First-principles data

hexagonal tantalum diphosphide [P6/mmm, hexagonal] by DFT (r2SCAN) → atomic volume 14.6 Å³ per atom
tetragonal RhNiAl2 [P4/mmm, tetragonal] by DFT (r2SCAN) → atomic volume 12.5 Å³ per atom
rock-salt thallium bromide [Fm-3m, cubic] by DFT (LDA) → atomic volume 33.9 Å³ per atom [expt.: TlBr (Pm-3m): volume 31.52 Å³/atom (diffraction)]
fluorite-type lanthanum dihydride, -1% (001) biaxial strain by DFT (PBEsol) → atomic volume 14.5 Å³ per atom [expt.: unstrained LaH2 (Fm-3m): volume 15.09 Å³/atom (diffraction)]
CdPbSe2 [P-4m2] by WC → atomic volume 33.1 Å³ per atom
stishovite (SiO2) [P42/mnm], at 8 GPa by rigid-ion Morse (force field) → atomic volume 8.1 Å³ per atom [expt.: SiO2 (P42/mnm) at ambient pressure: volume 7.79 Å³/atom (diffraction)]
WSiC2 [P3m1] by DFT (PBEsol) → atomic volume 11.5 Å³ per atom
trigonal Cu2Al3 [P-3m1, trigonal], -1% (0001) biaxial strain by rVV10 → atomic volume 14.9 Å³ per atom
B2 cobalt aluminide [Pm-3m, cubic], -1% (001) biaxial strain by EAM (force field) → atomic volume 13.1 Å³ per atom
cristobalite-type BPO4 [I-4], +1% biaxial strain in the (100) plane by PBEsol+D3 → atomic volume 10.1 Å³ per atom [expt.: unstrained BPO4 (I-4): volume 10.38 Å³/atom (diffraction)]
sodium chloride by DFT (PBE) → atomic volume 23.2 Å³ per atom [expt.: volume 22.43 Å³/atom (diffraction)]
cubic lithium sulfide by DFT (r2SCAN) → atomic volume 15.3 Å³ per atom [expt.: volume 15.62 Å³/atom (diffraction)]